DFT results

calcium platinum gold boride (CaPt2AuB) [I4mm, tetragonal] by r2SCAN => bulk modulus 153 GPa
yttrium tungsten nitride (YWN3) [Pnma, orthorhombic] by r2SCAN => bulk modulus 141 GPa
Sn2SbTe2 [R3m, rhombohedral] by r2SCAN+rVV10 => bulk modulus 35 GPa
InGeF6 [R-3] by r2SCAN+rVV10 => bulk modulus 29 GPa
LaSiAsP2 [Pna21, orthorhombic] by r2SCAN => bulk modulus 65 GPa
Ni3Ga3Al [R3m] by r2SCAN => bulk modulus 148 GPa
thorium bismuth antimonide (ThBiSb) [I4/mmm, tetragonal] by r2SCAN+rVV10 => bulk modulus 74 GPa
gamma-GeSe [P63mc, hexagonal] by r2SCAN+rVV10 => bulk modulus 33 GPa [experiment: GeSe (Pnma): bulk modulus = 37.9 GPa]
calcium palladium carbide (Ca2Pd6C) [Fm-3m, cubic] by r2SCAN => bulk modulus 129 GPa
TaW2GeSi5 [I4mm] by r2SCAN => bulk modulus 212 GPa
HfOS [R-3m, rhombohedral] by r2SCAN+rVV10 => bulk modulus 55 GPa
wurtzite InP by r2SCAN+rVV10 => bulk modulus 70 GPa [experiment: InP (F-43m): bulk modulus = 71 GPa (from measured elastic constants)]